{"compound": "ZnTlGe", "space_group": "P63mc", "method": "PW91", "density of states within about 0.2 eV of the Fermi level [states/eV per atom]": 0.434}
{"compound": "Pt3NiGeSi3", "space_group": "Pm", "system": "[100] axis strained uniaxially by +1%", "method": "PBE", "density of states within about 0.2 eV of the Fermi level [states/eV per atom]": 0.278}
{"compound": "SnGe", "space_group": "C2/m", "system": "+1.5% biaxial strain in the (010) plane", "method": "rSCAN", "density of states within about 0.2 eV of the Fermi level [states/eV per atom]": 0.424}
{"compound": "Ga3NPAs", "space_group": "P3m1", "method": "r2SCAN", "density of states within about 0.2 eV of the Fermi level [states/eV per atom]": 0.077}
{"compound": "Pb2CuIn", "space_group": "P4/mmm", "system": "constrained to the Pt2CuIn lattice", "method": "LDA", "density of states within about 0.2 eV of the Fermi level [states/eV per atom]": 0.293, "mean Fermi velocity [10⁵ m/s]": 12.47}
{"compound": "PtNi3Ge4", "space_group": "Pm", "system": "(100) plane strained biaxially by +0.75%", "method": "PBEsol", "density of states within about 0.2 eV of the Fermi level [states/eV per atom]": 0.332, "mean in-plane stress, positive in tension [GPa]": 1.574}
{"compound": "Ni2InSb", "space_group": "P21", "system": "under 16 GPa", "method": "LDA", "density of states within about 0.2 eV of the Fermi level [states/eV per atom]": 0.382}
{"compound": "HfZrN2", "space_group": "P-6m2", "method": "PBE", "density of states within about 0.2 eV of the Fermi level [states/eV per atom]": 0.772, "mean Fermi velocity [10⁵ m/s]": 2.977}
{"compound": "hexagonal tungsten carbide", "lab value": "shear modulus = 304 GPa (polycrystal, ultrasonic velocities to 14 GPa), Young's modulus = 700 GPa (approximate), C11 = 720 GPa (single crystal, ultrasonic pulse-echo), C12 = 254 GPa (single crystal, ultrasonic pulse-echo), C13 = 267 GPa (single crystal)", "method": "PBE", "density of states within about 0.2 eV of the Fermi level [states/eV per atom]": 0.139, "shear modulus (Hill average) [GPa]": 290.2, "Young's modulus (Hill average) [GPa]": 698.5, "elastic constant C11 [GPa]": 718.9, "elastic constant C12 [GPa]": 234.3, "elastic constant C13 [GPa]": 168.1}
{"compound": "Cu3AuCl4", "space_group": "I4/mmm", "method": "PBE", "remark": "doubtful", "density of states within about 0.2 eV of the Fermi level [states/eV per atom]": 0.216}
{"compound": "HfRuN2", "space_group": "P-6m2", "method": "PBE", "density of states within about 0.2 eV of the Fermi level [states/eV per atom]": 0.715, "mean Fermi velocity [10⁵ m/s]": 2.676}
{"compound": "YHf2Ta", "space_group": "Pmm2", "system": "-0.8% biaxial strain in the (001) plane", "method": "PBE", "density of states within about 0.2 eV of the Fermi level [states/eV per atom]": 0.987, "energy relative to the unstrained cell [meV/atom]": 1.709, "mean in-plane stress, positive in tension [GPa]": -1.448}
{"compound": "TaWN2", "space_group": "Pmm2", "method": "vdW-DF2", "density of states within about 0.2 eV of the Fermi level [states/eV per atom]": 0.441, "mean Fermi velocity [10⁵ m/s]": 4.474}
{"compound": "CdGeO2Br2", "space_group": "Pmm2", "method": "LDA", "remark": "doubtful", "density of states within about 0.2 eV of the Fermi level [states/eV per atom]": 0.036}
{"compound": "NbSiC2", "space_group": "R3m", "method": "PBE", "density of states within about 0.2 eV of the Fermi level [states/eV per atom]": 0.453, "mean Fermi velocity [10⁵ m/s]": 3.429}
{"compound": "Ga4AsSb3", "space_group": "Cmmm", "method": "PBEsol", "remark": "doubtful: it relaxed to a cell whose proportions differ from the given one's by over 8%", "density of states within about 0.2 eV of the Fermi level [states/eV per atom]": 0.478}
{"compound": "VReS4", "space_group": "P-6m2", "system": "under 6 GPa", "method": "rev-vdW-DF2", "density of states within about 0.2 eV of the Fermi level [states/eV per atom]": 0.764}
{"compound": "CoNiSn4", "space_group": "R-3m", "method": "r²SCAN+rVV10", "density of states within about 0.2 eV of the Fermi level [states/eV per atom]": 0.302}
{"compound": "bismuth ferrite", "space_group": "R3m", "lab value": "BiFeO3 (perovskite, R3c): ordered moment = 3.7 μB (for Fe, neutron diffraction)", "method": "PBEsol", "density of states within about 0.2 eV of the Fermi level [states/eV per atom]": 0.548, "spin polarisation near the Fermi level [%]": -58.56, "largest spin moment on one atom [μB]": 2.842}
{"compound": "Ni2GeSi", "space_group": "Pmn21", "system": "[100] axis strained uniaxially by -1.2%", "method": "RPBE", "density of states within about 0.2 eV of the Fermi level [states/eV per atom]": 0.321}
{"compound": "C40 tantalum disilicide", "space_group": "P6422", "system": "[1-100] axis strained uniaxially by +3%", "method": "SCAN", "density of states within about 0.2 eV of the Fermi level [states/eV per atom]": 0.328, "energy relative to the unstrained cell [meV/atom]": 13.15, "uniaxial stress, positive in tension [GPa]": 9.517}
{"compound": "CdSn2CuO4", "space_group": "P4mm", "method": "r2SCAN", "remark": "doubtful", "density of states within about 0.2 eV of the Fermi level [states/eV per atom]": 0.109}
{"compound": "NaSb", "space_group": "P4/mmm", "system": "(001) in-plane biaxial strain of +2%, no out-of-plane cell relaxation", "method": "PBEsol", "density of states within about 0.2 eV of the Fermi level [states/eV per atom]": 0.338, "mean Fermi velocity [10⁵ m/s]": 11.33, "energy relative to the unstrained cell [meV/atom]": 5.315, "mean in-plane stress, positive in tension [GPa]": 1.965}
{"compound": "Mo2GaC MAX phase", "method": "rVV10", "density of states within about 0.2 eV of the Fermi level [states/eV per atom]": 0.607}